Formula	Symmetry	Case	Theory	Remark	Result	measured
Sr3SSe2	Immm, No. 71	-	DFT-HSE06	-	lattice parameter a 4.375 Å; b 6.200 Å; unit-cell parameter c 13.14 Å; D_calc 4.219 g/cc; mean NN distance 3.072 Å; minimum nearest-neighbour distance 3.044 Å	-
Sn8C4AsPSe2	Imm2, No. 44	-	DFT-r2SCAN	-	cell volume per atom 18 Å^3/atom	-
Hf3Ni7	P-1, No. 2	Ti at the Hf position (Ti_Hf) (12-fold site), 8.33% Ti doping	DFT-PBEsol	-	electronic DOS in a window of about ±0.4 eV centered on the Fermi energy 0.685 states/eV per atom	-
V4Rh5	-	(100) film, about 8 Å thick ({110} on the underlying cubic axes)	DFT-HSE06	-	computed VBM–CBM gap 0.0 eV	-
NaScP2S6	Fdd2	Ge substituting for P, 25% Ge	DFT-PBEsol	-	computed largest eigenvalue gap in the neighborhood of the Fermi level 2.214 eV; computed electronic gap between occupied and empty levels 0.000 eV	-
(100)-oriented InGaAs2 surface	P-4m2, No. 115	t_film = 18.7 Å	DFT-PBEsol	-	valence band maximum below the vacuum level 4.8 eV	-
orthorhombic perovskite BaTiO3	-	-	DFT-HSE06	-	computed largest eigenvalue gap in the neighborhood of the Fermi level 3.881 eV; computed electronic gap between occupied and empty levels 3.881 eV	BaTiO3 (P4mm): band gap 3.2 eV
NaAgF2	C2/m	-	DFT-r2SCAN	doubtful	hole effective mass mh* harmonically averaged over directions 1.457 m0	-
Na2LiRhH6	P-3m1, No. 164	-	DFT-HSE06	-	computed largest eigenvalue gap in the neighborhood of the Fermi level 3.948 eV; computed electronic gap between occupied and empty levels 3.948 eV	-
Ag2AlF5	Immm	(010) surface, 14.0 Å film	DFT-HSE06	-	electron affinity (EA) 5.0 eV	-
Ag9Cu	P2/m, No. 10	-	PET-OMat-S (machine-learned potential)	-	GH 21.27 GPa; isotropic Young's modulus in the Voigt–Reuss–Hill (VRH) scheme 59.11 GPa; polycrystalline Poisson's ratio ν (Hill average) 0.390; polycrystalline longitudinal elastic wave velocity vl 3.437 km/s; transverse sound velocity vt of the polycrystalline aggregate 1.462 km/s; θD from elastic constants 190.4 K	-
MgSc2Zn	Fm-3m, No. 225	-	BLYP	doubtful: it includes the strain energy of another functional's geometry	E_form -0.2 eV per atom	-
WNi5PtCu5	Cm, No. 8	-	EAM (force field)	doubtful: it relaxed to a cell whose proportions differ from the given one's by over 8%	cell volume per atom 12 Å^3/atom	-
Ti3Mo5	Im-3m, No. 229	-	LDA (VWN)	-	electronic DOS in a window of about ±0.4 eV centered on the Fermi energy 1.210 states/eV per atom	-
(001)-oriented PtSi2 surface	Pnnm, No. 58	t_film = 12.5 Å	DFT-r2SCAN	-	E_surf 1.4 J/m2	-
(110)-oriented ScAu2Zn surface	Fm-3m, No. 225	t_film = 9.2 Å	DFT-PBEsol	-	E_surf 1.2 J/m2	-
(101)-oriented Rh5Zn4Si surface	P4/mmm, No. 123	t_film = 8.7 Å	PET-MAD-S 1.6 (machine-learned potential)	-	E_surf 2.2 J/m2	-
ZrS2Br2	P-1, No. 2	-	rVV10	-	cell volume per atom 27 Å^3/atom	-
Hf3Sc3Au8	Amm2, No. 38	-	vdW-DF-cx	-	electronic DOS in a window of about ±0.4 eV centered on the Fermi energy 0.717 states/eV per atom	-
(010)-oriented TiWNi2Si2 surface	P2_1/m, No. 11	t_film = 9.0 Å	DFT-PBEsol	-	E_surf 2.9 J/m2	-
Y8Cu5AuZn2	I4/mmm	-	HISS	-	computed VBM–CBM gap 0.0 eV	-
Ag2CdSiSSe3	Cm, No. 8	-	DFT-HSE06	-	computed VBM–CBM gap 1.5 eV	-
Ta2WMoS8	P3m1, No. 156	-	HSE06+D3(BJ)	doubtful: the cell's symmetry or starting geometry may have kept it from a lower structure	electronic DOS in a window of about ±0.4 eV centered on the Fermi energy 0.269 states/eV per atom	-
Sn2SiGeO8	C2, No. 5	-	WC	doubtful: it includes the strain energy of another functional's geometry	E_form -1.8 eV per atom	-